Formula  Symmetry  System  Method  Remark  Result  measured
Ti3Mo3B4  Amm2  (122) surface  the study of adsorption in HSE06 (starting from r2SCAN's structures)  -  energy of adsorption of CO from the Heyd–Scuseria–Ernzerhof (HSE06) functional -2.688 eV  -
InNa3S3  C2/c  -  r2SCAN meta-GGA  -  average volume per atom 25.1 Å3/atom  volume 25.03 Å³/atom (diffraction)
Cu2K2SnTe4  Fmm2  -  HSE06 hybrid DFT  -  heat of formation -0.59 eV/atom  -
GaKTe2  I-42d  -  r2SCAN+rVV10  -  mass per unit volume 4.30 g/cm^3; energy above the convex hull of competing phases 51 meV/atom; cohesive energy 3.03 eV/atom  -
B2Co9Si4  I-42m  Ne in an interstitial position (Ne(i))  r2SCAN meta-GGA  -  relaxation volume of one Ne interstitial 12.9 Å³; change in total magnetization of the cell upon insertion of one Ne atom 2.36 μB  -
Bi2CaO6  P-31m  -  r2SCAN meta-GGA  -  high-frequency dielectric constant ε∞ (r2SCAN) 4.13  -
rocksalt SeSn(2 1 0)  -  -  r2SCAN+rVV10  perhaps lowered by a distortion  γ_surf 0.34 J/m2  -
NdTa3O9  P21/m  -  HSE06 hybrid DFT  4f levels left out  calculated direct band gap 5.00 eV  -
U2RhGa3  P63/mmc  -  r2SCAN meta-GGA  -  heat of formation -0.50 eV/atom  -
B2OsW2(2 1 0)  Pnnm  -  r2SCAN meta-GGA  -  γ_surf 2.95 J/m2  -
Ag2GeO3  P212121  -  an optimally tuned hybrid (PBE-based)  -  tuned fraction of short-range exact exchange 39.0 %; spread of the Wannier function used for tuning 0.72 Å²  -
NiAs-type FeSb  -  -  r2SCAN meta-GGA  -  bulk modulus 72 GPa  -
Eu5Pt2  C2/c  -  r2SCAN meta-GGA  -  shear elastic modulus 15 GPa; Young's modulus E 40 GPa  -
CuIrLiO4  Imma  -  r2SCAN meta-GGA  -  largest atomic magnetic moment 0.67 μB; saturation magnetisation μ_0M_s 0.15 T; unsigned degree of spin polarisation at EF 94 %  -
Hf4NiRh(3 3 1)  F-43m  spin-restricted  r2SCAN meta-GGA  -  γ_surf 2.09 J/m2  -
BaCu4Ge2  R-3m  -  r2SCAN meta-GGA  -  heat of formation -0.23 eV/atom  -
CuGa3P2Se2  P-4m2  -  derived from HSE06, and from the study of doping limits (r2SCAN, against HSE06's band edges)  -  width of the Fermi-level window between the doping limits 0.91 eV  -
wurtz-kesterite Ag2S4SiZn(0 1 0)  -  -  r2SCAN meta-GGA  -  VBM depth below vacuum 6.11 eV  -
Ta2W3(1 0 7)  I4/mmm  -  r2SCAN meta-GGA  -  γ_surf 3.32 J/m2  -
CaCd12Mg3Te16  I-43m  -  HSEsol  -  average volume per atom 34.3 Å3/atom  -
Ag6Dy3Sn5(0 1 0)  Immm  -  r2SCAN+rVV10  perhaps lowered by a distortion  γ_surf 1.10 J/m2  -
AuPd2Te6  P-31m  -  optB86b-vdW  -  mass per unit volume 8.61 g/cm^3; energy above the convex hull of competing phases 1 meV/atom; electronic DOS g(EF) 0.59 per eV per atom  -
AgInO4Zn2  I-42m  -  r2SCAN meta-GGA  -  bulk modulus 122 GPa  -
AlO4Ta  C2/m  Fe in an interstitial position (Fe(i))  r2SCAN, against HSE06's band edges  -  donor CTL below the CB minimum 0.95 eV; depth of the deepest CTL from the closest band edge 2.11 eV  -